DFT results

[OFR2] Ni3C in P6322 (remark: doubtful: it includes the strain energy of another functional's geometry): formation energy per atom = 0.01 eV atom⁻¹ [measured: Ni3C (R-3c): formation enthalpy 9.2 kcal/mol (298 K)]
[PBEsol] Gd3RuO7 in Cmcm, -1.5% biaxial strain in the (010) plane: unit cell dimension a = 10.41 angstrom, b = 7.347 angstrom, c = 7.266 angstrom, crystallographic density Dx = 8.184 g cm⁻³, mean distance to the closest neighbouring atom = 2.074 angstrom, shortest O nearest-neighbour distance = 1.933 angstrom [measured: Gd3RuO7 (Cmcm): a = 10.643, b = 7.345, c = 7.38 Å (diffraction, on the paper's own axes)]
[Stillinger-Weber (force field)] Hg4SSeTe2 in I-4, +2.4% biaxial strain in the (100) plane: E_strain = 6.017 meV per atom, mean in-plane stress σ∥ (positive = tensile) = 1.312 GPa
[rSCAN] NiFeSe in P-3m1: magnetic moment = 1.16 μ_B/atom